Simulation summary

At the HSE03 level, Sc2InGaO6 (space group R3) shows a computed widest gap in the density of states around E_F of 5.234 eV and a computed electronic gap between occupied and empty levels of 5.234 eV.

At the PBE level, NiCuAl₂ (space group #123) shows a DOS near E_F (about ±0.4 eV) of 0.238 states/eV per atom.

At the HSE06@PBE level, a freestanding sheet of indium monotelluride (InTe) (space group #160) (2 layers) shows a computed E_g of 1.48 eV. Experimentally, InTe (P63/mmc) has a band gap of 1.8 eV (film, 2 layers, scanning tunnelling spectroscopy).

According to PBE, RuFe2 (space group Fmmm) has a cell parameter a of 2.864 angstrom, a b of 4.282 angstrom, a unit-cell parameter c of 12.44 angstrom, a ρ_calc of 9.261 g/cm3, a mean nearest-neighbor separation of 2.477 angstrom and a shortest interatomic distance of 2.434 angstrom.

According to PBE+D3(BJ), TaMoS₄ (space group #6) has a V/N of 17.8 Å³ per atom.

At the PBEsol level, the Ga₃Al₂As₅ (112̄0) surface (space group #160) (6.0 Å film) shows a mean nearest-neighbor separation of 2.443 angstrom, a slab thickness between the outermost nuclei of 4.488 angstrom and a shortest interatomic distance of 2.427 angstrom.

According to PBE+D3(BJ), Al₆As₂PSb₃ (space group #157) has an effective mass of electrons of 0.13 mₑ.

According to r2SCAN+rVV10, the TiGe₂O₆ (001) surface (space group #5) (5.8 Å film) has a CBM depth below vacuum of 4.50 eV.

At the revPBE+D3(BJ) level, a freestanding sheet of Ge₄H (with F for the outermost H) shows a CBM depth below vacuum of 6.94 eV.

At the PET-MAD-S 1.6 (machine-learned potential) level, Mg₂HgZnTe₄ (space group #160) shows a heat of formation of -0.73 eV per atom.

At the LDA level, a neutral Mg interstitial in MgScAlO4 (space group R3m) (under +0.5% of biaxial strain in the (0001) plane (on the ordered crystal's own axes), 28-atom cell, from the pure elements) (remark: doubtful: it includes the strain energy of another functional's geometry) shows a formation energy E_f of 4.08 eV.

According to PBE0@PBE, a sheet of orthorhombic GeS (space group Pnma) (2 layers) has a computed E_g of 2.63 eV. Experiment gives GeS (Pnma) a band gap of 1.6 eV (nanostructure, 60 layers, absorption edge).

According to HSE06, the (11-20) surface of MnZnS2 (space group P3m1) (5.8 Å film) (remark: not the ground state) has a largest single-site spin moment (m_max) of 4.486 Bohr magnetons.

At the BLYP level, the WMo₄ (100) surface (space group #12) (12.9 Å film) shows a DOS near E_F (about ±0.2 eV) of 0.741 states/eV per atom.

At the SevenNet-0 (machine-learned potential) level, NaLiAl₂Si₄O₁₂ (space group #5) shows a Hill shear modulus of 72.36 GPa, an isotropic Young's modulus in the Voigt–Reuss–Hill (VRH) scheme of 180.8 GPa, a max. Γ phonon freq. (computed cell) of 1053 cm⁻¹, an enthalpy of mixing ΔH_mix from the C2/c end members NaAlSi₂O₆ and LiAlSi₂O₆ of 5.314 meV per atom, a VRH Poisson's ratio of 0.249 and a longitudinal wave velocity of the polycrystalline aggregate of 8.305 km/s.

According to PBE, a Bi atom occupying a Te lattice site in a sheet of HfSTe (8.33% Bi) has a thickness between the outermost atoms of 3.426 angstrom, an average nearest-neighbor distance at the 3-coordinate dopant site of 3.057 angstrom and a change in the in-plane area per atom of -0.574 %.

At the PET-MAD-S 1.6 (machine-learned potential) level, CsAgF₃ (space group #140) (remark: doubtful) shows a V/N of 17.3 Å³ per atom. In experiments on it, the volume is 17.94 Å³/atom (diffraction).

At the PBEsol level, the Ir₄ZnAlB₄ (110) surface (space group #12) (5.7 Å film) shows a WF of 4.76 eV.

According to HSE06@PBE, the (110) surface of zinc-blende AlAs (space group F-43m) (8.1 Å film) has a CBM depth below vacuum of 3.94 eV. Experiment gives AlAs (F-43m) an electron affinity of 3.5 eV (300 K).

At the HSE06@PBE level, the Na₅Cl₃Br₂ (100) surface (space group #12) (9.1 Å film) shows a VBM depth below vacuum of 7.28 eV.

According to PBE, Ta₂VC₃ (space group #139) has a DOS near E_F (about ±0.4 eV) of 0.416 states/eV per atom.

At the WC level, the GaAlNP (112̄0) surface (space group #160) (3.5 Å film) (remark: doubtful: it includes the strain energy of another functional's geometry) shows a γ_surf of 0.56 J/m².

At the SevenNet-0 (machine-learned potential) level, ZnCd2Sb2P4 (space group P-42m) (remark: doubtful: the cell and its end members may not have kept one structure) shows an enthalpy of mixing ΔH_mix from the P4̄3m end members Zn₃Sb₂P₄ and Cd₃Sb₂P₄ of -9.859 meV per atom.

At the MACE-MPA-0 (machine-learned potential) level, the (010) face of tantalum pentoxide (Ta₂O₅) (space group #59) (19.5 Å film) shows a γ_surf of 0.69 J/m².